Calculated properties

rVV10 predicts that molysite (FeCl$_{3}$) in No. 148 has a calculated bandgap of 0.6 eV.

DFT (PBE) gives a 2D sheet of aluminum iodide (AlI$_{3}$) a calculated bandgap of 2.4 eV.

DFT (r2SCAN) gives MnTiO$_{3}$-II (-2.25% biaxial strain parallel to (0001)) a calculated bandgap of 1.1 eV.

GW (G0W0 from PBEsol) predicts that Mg3P2 in P-3m1 has a calculated bandgap of 1.8 eV. Experiment gives Mg3P2 (Ia-3) a band gap of 1.6 eV (approximate value).

DFT (LDA) gives NbMn2 in P63/mmc a calculated bandgap of 0.0 eV.

r²SCAN+rVV10 gives MgZn3O4 in P-4m2 (+1.5% uniaxial strain along [110]) a calculated bandgap of 1.6 eV. Experiment gives MgZn3O4 (alloy, P63mc) a band gap of 3.83 eV (film, optical absorption).

GW (G0W0 from PBE) gives B3 ZnO (at a pressure of 3 GPa) a calculated bandgap of 1.7 eV. Measurements on ZnO (zinc blende, F-43m) at ambient pressure find a band gap of 3.27 eV.

PBE+U gives cesium copper scandium chloride (Cs$_{2}$CuScCl$_{6}$) in No. 164 a calculated bandgap of 3.0 eV.

hybrid DFT (HSE06) gives tin platinum sulfide (SnPtS$_{4}$) in No. 10 a calculated bandgap of 1.3 eV.

GW (G0W0 from PBE) gives cubic LaAlO$_{3}$ (+1.5% biaxial strain parallel to (001)) a calculated bandgap of 4.5 eV. When unstrained LaAlO3 (perovskite, R-3c) is measured, the band gap is 5.6 eV.

hybrid DFT (HSE06) predicts that ordered Si$_{0.5}$Ge$_{0.5}$ in No. 156 has a calculated bandgap of 1.1 eV. In experiments on Si0.5Ge0.5 (alloy, amorphous), the optical gap is 1.45 eV (film, hydrogenated a-Si,Ge:H, about 50 at.% Ge, glow discharge, Tauc plot).

PBE0@PBE predicts that tetragonal K$_{2}$SnBr$_{6}$ has a calculated bandgap of 3.3 eV.

rev-vdW-DF2 predicts that Na$_{2}$TaSbO$_{6}$ in No. 225 (at a pressure of 12 GPa) has a calculated bandgap of 3.6 eV.

HSE06@PBE gives wurtzite AlN in P63mc (-3% uniaxial strain along [11-20]) a calculated bandgap of 5.6 eV. Experimentally, unstrained AlN (adamantine, P63mc) has a band gap of 6.2 eV (300 K).

PBE+U predicts that potassium indium selenide (KInSe$_{2}$) in No. 122 has a calculated bandgap of 1.4 eV. As measured, KInSe2 (C2/c) has a band gap of 2.71 eV (film, UV/visible spectroscopy).

HSE06@PBE gives WMoSe$_{2}$Te$_{2}$ in No. 187 (+0.5% biaxial strain parallel to (0001)) (remark: doubtful: the step to a band edge, which was taken from another method's bands, may not hold here) a calculated bandgap of 1.2 eV.